{"formula": "PtLi2H4", "sg": "I4/mmm, No. 139", "xc": "MACE-MPA-0 (machine-learned potential)", "bulk modulus B_0 [GPa]": 40}
{"formula": "TaRuCoAl", "sg": "P4mm", "case": "+0.75% biaxial strain in the (001) plane", "xc": "PET-OMAD-S (machine-learned potential)", "lowest Γ-point phonon frequency excluding acoustic modes (imaginary reported as negative) [cm⁻¹]": 143.5}
{"formula": "Ta2ScLuO8", "sg": "Cm, No. 8", "xc": "DFT (PBEsol)", "remark": "doubtful", "electron effective mass [m_0]": 1.91}
{"formula": "FeAgC2O6", "sg": "R-3, No. 148", "case": "uniaxially strained by -3% along [0001]", "xc": "DFT (PBE)", "remark": "not the ground state", "lattice parameter a [Å]": 4.872, "lattice constant c [Å]": 16.17, "ρ [g/cm³]": 4.252, "average nearest-neighbor distance ⟨d_NN⟩ [Å]": 1.489, "shortest Fe–neighbor distance in the first coordination shell [Å]": 2.048, "d_max from Fe to its first coordination shell [Å]": 2.048}
{"formula": "cubic stannic oxide", "sg": "Pa-3, No. 205", "case": "at a pressure of 8 GPa", "experiment": "SnO2 (phase not stated) at ambient pressure: band gap 3.5 eV (before swift heavy ion irradiation)", "xc": "HSE06@PBE", "calculated E_gap [eV]": 2.61}
{"formula": "ilmenite-type manganese metagermanate", "experiment": "ordered moment 4.6 μB (for Mn, 4.2 K, time-of-flight neutron powder diffraction)", "xc": "LAK", "largest single-site spin moment (m_max) [μ_B]": 4.522}
{"formula": "ordered YAlGe0.5Si0.5", "sg": "Amm2, No. 38", "xc": "DFT (PBEsol)", "mean atomic volume [A^3/atom]": 19.5}
{"formula": "In3ScN4", "sg": "P3m1", "xc": "DFT (PBEsol)", "electron effective mass [m_0]": 0.11}
{"formula": "Cs2CdPbCl6", "sg": "Fm-3m", "xc": "PET-MAD-S 1.6 (machine-learned potential)", "E_f [eV per atom]": -1.80}
{"formula": "GaYMgO4", "sg": "I4mm, No. 107", "xc": "DFT (PBE)", "ρ [g/cm³]": 4.994, "average nearest-neighbor distance ⟨d_NN⟩ [Å]": 1.944, "lattice parameter a [Å]": 3.743, "average Mg-site bond length (first coordination sphere) [Å]": 1.948}
{"formula": "cubic perovskite lead metastannate", "xc": "DFT (PBEsol)", "remark": "doubtful", "directional harmonic mean hole mass ⟨1/m_h*⟩⁻¹ [m_0]": 1.411}
{"formula": "AlMoCo6", "sg": "P-6m2", "xc": "EAM (force field)", "lowest Γ-point phonon frequency excluding acoustic modes (imaginary reported as negative) [cm⁻¹]": 90.80}